First-principles data

AM05 gives Co2AgCu2In in #187 an electronic density of states near the Fermi level (within about 0.2 eV) of 1.306 states/eV per atom, a spin polarization near the Fermi level of -67.41 % and a highest spin magnetic moment among all atomic sites of 1.610 μ_B.
DFT (PBEsol) gives Nb2CoAl3 in #65 an electronic density of states near the Fermi level (within about 0.2 eV) of 0.668 states/eV per atom, a spin polarization near the Fermi level of -24.43 % and a highest spin magnetic moment among all atomic sites of 0.542 μ_B.
BLYP predicts that CdAl8 in #139 (remark: doubtful) has an electronic density of states near the Fermi level (within about 0.2 eV) of 0.332 states/eV per atom.
r2SCAN meta-GGA gives Ca2Fe2Pb2C in #12 (-4.5% biaxial strain in the (001) plane, other dimensions held) an electronic density of states near the Fermi level (within about 0.2 eV) of 0.503 states/eV per atom, an elastic strain energy of 43.84 meV atom⁻¹ and a ⟨σ∥⟩ (tension positive) of -8.284 GPa.
DFT (PBEsol) predicts that AuAgCu2In in #160 has an electronic density of states near the Fermi level (within about 0.2 eV) of 0.325 states/eV per atom.
HSE06 hybrid DFT predicts that Nb8Rh in #69 has an electronic density of states near the Fermi level (within about 0.2 eV) of 0.768 states/eV per atom.
N12 predicts that delafossite PdCoO2 (+1.2% shear strain between [1-100] and [0001]) has an electronic density of states near the Fermi level (within about 0.2 eV) of 0.194 states/eV per atom, a ⟨vF⟩ of 4.397 10⁵ m/s, an elastic strain energy of 0.218 meV atom⁻¹ and a shear stress component of 0.704 GPa.
DFT (PBEsol) predicts that Hf6CoSe2 in #189 has an electronic density of states near the Fermi level (within about 0.2 eV) of 0.523 states/eV per atom.
WC gives TiPdNi4 in #216 (-1.2% uniaxial strain along [001]) an electronic density of states near the Fermi level (within about 0.2 eV) of 1.071 states/eV per atom.
r2SCAN meta-GGA gives Ta5Se4 in #87 an electronic density of states near the Fermi level (within about 0.2 eV) of 0.472 states/eV per atom, a Hill-averaged shear modulus GH of 58.51 GPa, an aggregate Young's modulus Y (VRH) of 154.4 GPa, a single-crystal elastic constant C11 of 192.0 GPa, a single-crystal elastic constant C12 of 127.2 GPa and a single-crystal elastic constant C13 of 99.80 GPa.
DFT (PBEsol) gives W5Co in Cmmm an electronic density of states near the Fermi level (within about 0.2 eV) of 0.871 states/eV per atom, a spin polarization near the Fermi level of -33.37 % and a highest spin magnetic moment among all atomic sites of 1.222 μ_B.
HSE06 hybrid DFT gives YZrPt2 in #123 an electronic density of states near the Fermi level (within about 0.2 eV) of 0.550 states/eV per atom and a ⟨vF⟩ of 6.278 10⁵ m/s.
AM05 gives GaPbBi2 in #225 (on the lattice of GaSnBi2) (remark: doubtful) an electronic density of states near the Fermi level (within about 0.2 eV) of 0.629 states/eV per atom and a ⟨vF⟩ of 9.596 10⁵ m/s.
Measurements on unstrained TiCo2Al (Fm-3m) find an ordered moment of 0.35 μB (for Co). r2SCAN meta-GGA gives L21 TiCo2Al (+3% uniaxial strain along [001], other dimensions held) an electronic density of states near the Fermi level (within about 0.2 eV) of 0.304 states/eV per atom, a ⟨vF⟩ of 4.323 10⁵ m/s, a spin polarization near the Fermi level of 96.98 %, a highest spin magnetic moment among all atomic sites of 0.851 μ_B, an elastic strain energy of 9.928 meV atom⁻¹ and a uniaxial stress (tension positive) of 8.354 GPa.
r2SCAN meta-GGA predicts that khatyrkite (Al2Cu) (-0.75% uniaxial strain along [100]) has an electronic density of states near the Fermi level (within about 0.2 eV) of 0.318 states/eV per atom, an elastic strain energy of 0.295 meV atom⁻¹ and a uniaxial stress (tension positive) of -1.092 GPa.
DFT-LDA gives TiGaF6 in R-3 an electronic density of states near the Fermi level (within about 0.2 eV) of 0.925 states/eV per atom, a spin polarization near the Fermi level of 99.99 % and a highest spin magnetic moment among all atomic sites of 0.792 μ_B.
optB88-vdW gives Zn2GaGe in #51 an electronic density of states near the Fermi level (within about 0.2 eV) of 0.327 states/eV per atom.
DFT-LDA gives Si4CSn3 in #160 (at 1 GPa) an electronic density of states near the Fermi level (within about 0.2 eV) of 0.168 states/eV per atom.
SCAN+rVV10 gives Ti3Si4Ge2 in #5 an electronic density of states near the Fermi level (within about 0.2 eV) of 0.389 states/eV per atom.
DFT (PBEsol) gives AgCuCd4 in #12 (on the lattice of AgCuZn4) an electronic density of states near the Fermi level (within about 0.2 eV) of 0.188 states/eV per atom.
r²SCAN+SOC gives Na2WF6 in #71 an electronic density of states near the Fermi level (within about 0.2 eV) of 0.924 states/eV per atom.
EV93 gives L10 TiRh an electronic density of states near the Fermi level (within about 0.2 eV) of 1.272 states/eV per atom and a ⟨vF⟩ of 3.559 10⁵ m/s.
DFT (PBEsol) predicts that MgTi2TaO6 in #146 has an electronic density of states near the Fermi level (within about 0.2 eV) of 0.443 states/eV per atom.
HSE12 predicts that Zr3AlO in Cmcm (+1.5% biaxial strain in the (001) plane, other dimensions held) has an electronic density of states near the Fermi level (within about 0.2 eV) of 0.387 states/eV per atom, an elastic strain energy of 8.127 meV atom⁻¹ and a ⟨σ∥⟩ (tension positive) of 4.908 GPa.
SCAN+rVV10 predicts that Sc3C2 in #166 (at 5 GPa) has an electronic density of states near the Fermi level (within about 0.2 eV) of 0.332 states/eV per atom.
HSE06 hybrid DFT gives CaNiSi2 in Cmcm an electronic density of states near the Fermi level (within about 0.2 eV) of 0.301 states/eV per atom, a Hill-averaged shear modulus GH of 58.79 GPa, an aggregate Young's modulus Y (VRH) of 147.6 GPa, a Poisson's ratio (Hill) of 0.256, a longitudinal wave speed cL in a polycrystal of 6.806 km/s and a vt (polycrystal) of 3.900 km/s.
MS-B86bl predicts that Ca3Mg in #63 (+1.5% uniaxial strain along [001]) has an electronic density of states near the Fermi level (within about 0.2 eV) of 1.134 states/eV per atom.
r2SCAN meta-GGA gives Au3Cu2 in #164 (+3.6% uniaxial strain along [11-20], other dimensions held) an electronic density of states near the Fermi level (within about 0.2 eV) of 0.315 states/eV per atom and a uniaxial stress (tension positive) of 5.381 GPa.
r2SCAN meta-GGA gives LiYbCd in #187 (-4.5% uniaxial strain along [11-20], other dimensions held) an electronic density of states near the Fermi level (within about 0.2 eV) of 0.668 states/eV per atom, an elastic strain energy of 9.341 meV atom⁻¹ and a uniaxial stress (tension positive) of -2.420 GPa.
In the lab, unstrained MnCo2Si (L21, Fm-3m) shows an ordered moment of 3.6 μB (for Mn). SCAN predicts that Heusler MnCo2Si in Fm-3m (+0.8% biaxial strain in the (001) plane) has an electronic density of states near the Fermi level (within about 0.2 eV) of 0.281 states/eV per atom, a ⟨vF⟩ of 5.567 10⁵ m/s, a spin polarization near the Fermi level of 99.49 % and a highest spin magnetic moment among all atomic sites of 3.123 μ_B.
WC predicts that RhSbS in #31 has an electronic density of states near the Fermi level (within about 0.2 eV) of 0.051 states/eV per atom.
BEEF-vdW gives CaMgSb in #139 (-3% uniaxial strain along [001]) an electronic density of states near the Fermi level (within about 0.2 eV) of 0.238 states/eV per atom, an elastic strain energy of 6.847 meV atom⁻¹ and a uniaxial stress (tension positive) of -2.709 GPa.